At the HSE06 level, ordered Sn0.25Si0.75C (Pmm2, no. 25) (remark: doubtful: the step to a band edge, which was taken from another method's bands, may not hold here) shows a theoretical bandgap of 0.3 eV. At the SCAN level, PdPtGeSi (Pm, no. 6) shows a theoretical bandgap of 0.0 eV. According to PBE0@PBE, alpha-PbF2 (Pnma, no. 62) (+3.6% isotropic strain within the (001) plane) has a theoretical bandgap of 6.3 eV. Experimentally, unstrained PbF2 (Fm-3m) has a band gap of 5.84 eV (298 K, reflectance). According to GW (G0W0 from PBE), TiSiO4 (P-3m1, no. 164) has a theoretical bandgap of 5.8 eV. According to B3LYP, ScAl2N3 (Cm) (on the lattice of GaAl2N3) has a theoretical bandgap of 5.5 eV. According to r²SCAN+rVV10, YPbPS (P4/mmm) (-4.5% biaxial strain in the (001) plane, other dimensions held) has a theoretical bandgap of 0.0 eV. At the PBEsol level, ordered Ba0.5Sr0.5Zr0.5Hf0.5O3 (Pmmm, no. 47) (P = 10 GPa) shows a theoretical bandgap of 3.4 eV. At the HSE06@PBE level, a 2D sheet of YCl3 (in-plane εxx = εyy = +1.5%) shows a theoretical bandgap of 6.8 eV. At the LDA level, Na2AgI3 (P-3m1, no. 164) shows a theoretical bandgap of 2.3 eV. According to HSE06, ordered ZnTe0.5S0.5 (P-4m2, no. 115) has a theoretical bandgap of 2.0 eV. When ZnTe0.5S0.5 (alloy) is measured, the band gap is 2.36 eV. At the GW (G0W0 from LDA) level, SnMoS4 (P-6m2) (+0.75% biaxial strain in the (0001) plane) shows a theoretical bandgap of 0.4 eV. At the HSE06@PBE level, ZrGeSi2O8 (C2/m, no. 12) (+0.8% isotropic strain within the (001) plane) shows a theoretical bandgap of 5.1 eV.